Simulation summary

Calculations on MoWO₆ (P4mm, no. 99) with DFT-HSE06 yield a calculated widest band gap in the vicinity of the Fermi level of 1.201 eV and a calculated HOMO-LUMO energy gap ΔE_HL of 1.201 eV.

Calculations on sodium carbide (NaC) (I4₁/acd, no. 142) with MS2 yield a calculated widest band gap in the vicinity of the Fermi level of 3.897 eV and a calculated HOMO-LUMO energy gap ΔE_HL of 3.897 eV.

With HSE06@PBE, we obtain for a neutral S antisite on the Te site in MoWS₃Te (P3m1, no. 156) (24-atom cell) a calculated widest band gap in the vicinity of the Fermi level of 0.989 eV and a calculated HOMO-LUMO energy gap ΔE_HL of 0.989 eV.

With DFT-HSE06, we obtain for Ti₂ZrBa₃O₉ (Amm2, no. 38) a calculated widest band gap in the vicinity of the Fermi level of 4.199 eV and a calculated HOMO-LUMO energy gap ΔE_HL of 4.199 eV.

With DFT (LDA), we obtain for Ge substituting for Si in diamond cubic Si (Fd-3m) (1 in 32) a calculated widest band gap in the vicinity of the Fermi level of 0.473 eV and a calculated HOMO-LUMO energy gap ΔE_HL of 0.473 eV. In the lab, undoped Si (crystalline, Fd-3m) shows a band gap of 1.1 eV.

With DFT (LDA), we obtain for a neutral vacant Se site (site 2 of 3) in Ga₃InTeSe₃ (P3m1, no. 156) (under -2.4% of biaxial strain in the (0001) plane (on the ordered crystal's own axes), 32-atom cell) a calculated widest band gap in the vicinity of the Fermi level of 0.230 eV and a calculated HOMO-LUMO energy gap ΔE_HL of 0.230 eV.

With DFT-PBE, we obtain for a Mo atom occupying a Ta lattice site in tantalum pentoxide (Ta₂O₅) (Pbam, no. 55) (1 in 8) a calculated widest band gap in the vicinity of the Fermi level of 2.192 eV and a calculated HOMO-LUMO energy gap ΔE_HL of 0.000 eV. When undoped Ta2O5 (phase not stated) is measured, the band gap is 4.2 eV (300 K).

Calculations on CdSe (Cmc21) (under -0.8% of biaxial strain in the (11-20) plane) with HSE03 yield a calculated widest band gap in the vicinity of the Fermi level of 1.443 eV and a calculated HOMO-LUMO energy gap ΔE_HL of 1.443 eV. As measured, unstrained CdSe (α, P63mc) has a band gap of 1.74 eV (298 K).

With DFT-PBEsol, we obtain for a neutral O vacancy (site 8 of 8) in HfTi2VO8 (Pm) (24-atom cell) a calculated widest band gap in the vicinity of the Fermi level of 2.344 eV and a calculated HOMO-LUMO energy gap ΔE_HL of 0.140 eV.

Calculations on delafossite CuYO₂ (R3̄m, no. 166) with DFT-PBE yield a calculated widest band gap in the vicinity of the Fermi level of 2.688 eV and a calculated HOMO-LUMO energy gap ΔE_HL of 2.688 eV. In experiments on CuYO2 (phase not stated), the optical gap is 3.5 eV.

Calculations on a neutral F interstitial in Li8TiO6 (P63cm) (30-atom cell) with PBE0 (remark: doubtful) yield a calculated widest band gap in the vicinity of the Fermi level of 4.005 eV.

With r2SCAN+D3(BJ), we obtain for NbTaSc₂O₈ (P2, no. 3) a calculated widest band gap in the vicinity of the Fermi level of 4.081 eV and a calculated HOMO-LUMO energy gap ΔE_HL of 4.081 eV.

Calculations on a neutral vacant C site (site 1 of 2) in 4H-silicon carbide (32-atom cell) with HSE06@PBE yield a calculated widest band gap in the vicinity of the Fermi level of 1.428 eV and a calculated HOMO-LUMO energy gap ΔE_HL of 0.347 eV. Measurements on undoped SiC (4H, P63mc) find a band gap of 3.27 eV (298 K).

With DFT (LDA), we obtain for a neutral vacant Te site (next to 3 Sc) in Sc₂Ge₂Te₅ (P3̄m1, no. 164) (36-atom cell) (remark: doubtful: the moment doesn't fit the electron count, so bands are partly filled on this k-mesh) a calculated widest band gap in the vicinity of the Fermi level of 0.535 eV and a calculated HOMO-LUMO energy gap ΔE_HL of 0.000 eV.

With DFT-PBEsol, we obtain for a neutral vacant Li site in BiNbLi₂O₆ (R3̄, no. 148) (40-atom cell) a calculated widest band gap in the vicinity of the Fermi level of 1.406 eV and a calculated HOMO-LUMO energy gap ΔE_HL of 0.000 eV.

With r2SCAN+D3(BJ)-ATM, we obtain for a neutral vacant In site in Ga₃In₂Sb₅ (C2, no. 5) (30-atom cell) a calculated widest band gap in the vicinity of the Fermi level of 0.347 eV and a calculated HOMO-LUMO energy gap ΔE_HL of 0.000 eV. As measured, undoped Ga0.6In0.4Sb (alloy, F-43m) has a band gap of 0.4 eV (polycrystal, 300 K, electrical and optical).

With HSE06@PBE, we obtain for AlBN₂ (P4̄m2, no. 115) a calculated widest band gap in the vicinity of the Fermi level of 4.446 eV and a calculated HOMO-LUMO energy gap ΔE_HL of 4.446 eV.

Calculations on Zr₃Hf₃N₄O₆ (Cm, no. 8) with DFT-PBE yield a calculated widest band gap in the vicinity of the Fermi level of 2.832 eV and a calculated HOMO-LUMO energy gap ΔE_HL of 2.832 eV.

Calculations on Se substituting for N (site 1 of 4) in α-Si3N4 (P31c) (1 in 16) with PBE+D3(BJ) yield a calculated widest band gap in the vicinity of the Fermi level of 2.641 eV and a calculated HOMO-LUMO energy gap ΔE_HL of 0.474 eV. Experiment gives undoped Si3N4 (P31c) an optical gap of 5.6 eV (powder, diffuse reflectance edge).

Calculations on a neutral Se-on-Sn antisite (next to 6 Se) in SnSSe (P3m1) (36-atom cell) with HSE06@PBE yield a calculated widest band gap in the vicinity of the Fermi level of 1.274 eV and a calculated HOMO-LUMO energy gap ΔE_HL of 1.274 eV. In the lab, SnSSe (alloy, P-3m1) shows a band gap of 1.59 eV (nanostructure, diffuse reflectance).

With HSE06@PBE, we obtain for W₂S₃Se (P3m1, no. 156) a calculated widest band gap in the vicinity of the Fermi level of 1.429 eV and a calculated HOMO-LUMO energy gap ΔE_HL of 1.429 eV.

With DFT-PBEsol, we obtain for a neutral Se-on-Pb antisite (next to 3 S and 3 Se) in Pb3SSeTe (P3m1) (24-atom cell) a calculated widest band gap in the vicinity of the Fermi level of 0.451 eV and a calculated HOMO-LUMO energy gap ΔE_HL of 0.451 eV.

Calculations on a Pb atom occupying a Li lattice site in lithium hydrosulfide (LiHS) (Ama2, no. 40) (1 in 16) with HSE06@PBE yield a calculated widest band gap in the vicinity of the Fermi level of 2.379 eV, a calculated HOMO-LUMO energy gap ΔE_HL of 1.040 eV, a cell spin magnetic moment of 1 μ_B and a largest local spin magnetic moment μ_spin of 0.151 μ_B.

Calculations on InScSi₂O₇ (C2, no. 5) with DFT-HSE06 yield a calculated widest band gap in the vicinity of the Fermi level of 5.477 eV and a calculated HOMO-LUMO energy gap ΔE_HL of 5.477 eV.